Simulation summary

We ran PET-MAD-S 1.6 (machine-learned potential) on trigonal Ag1 Al1 Cu2 (P3m1, No. 156) and found that its volume is 13.6 Å³/atom.

When monoclinic Ge3 S3 Sb2 Te3 (Cm, No. 8) is calculated with GGA-PBEsol, the volume is 25.9 Å³/atom.

When tetragonal Cd2 S1 Se1 (P4/mmm, No. 123) (+1% biaxial strain in the (001) plane) is calculated with GGA-PBEsol, the volume is 21.4 Å³/atom.

Experiment gives ZnO (P63mc) a volume of 11.90 Å³/atom (293 K, diffraction). When ZnO (P42/mnm) is calculated with PET-OMat-S (machine-learned potential), the volume is 13.0 Å³/atom.

We ran PBE+D3 on monoclinic Hg4 S1 Se1 Te2 (Pm, No. 6) (Pm order with 46% unlike pairs) and found that its volume is 31.5 Å³/atom.

We ran r2SCAN meta-GGA on cubic Ba1 Bi1 Li1 O6 Te1 (F4̄3m, No. 216) and found that its volume is 12.7 Å³/atom.

When tetragonal Hg1 Te2 Zn1 (P4̄m2, No. 115) is calculated with PBEsol+SOC, the volume is 31.1 Å³/atom.

Measurements on unstrained GeO2 (P42/mnm) find a volume of 9.23 Å³/atom (diffraction). We ran SevenNet-l3i5 (machine-learned potential) on rutile germanium oxide (P4₂/mnm, No. 136) (+1.6% uniaxial strain along [100]) and found that its volume is 9.8 Å³/atom.

When La2Ni8AlGa (P-6m2) is calculated with PET-OMat-S (machine-learned potential), the volume is 15.0 Å³/atom.

In experiments on unstrained SiO2 (P3121), the volume is 12.58 Å³/atom (diffraction). We ran GGA-PBEsol on orthorhombic silicon dioxide (SiO₂) (Pna2₁, No. 33) (+3.6% uniaxial strain along [001]) and found that its volume is 15.4 Å³/atom.

We ran vdW-DF-cx on monoclinic S1 Se3 Sn4 (Pm, No. 6) and found that its volume is 26.3 Å³/atom.

We ran PBE+D3(BJ) on trigonal S1 Se3 Sn2 (P3̄m1, No. 164) and found that its volume is 23.6 Å³/atom.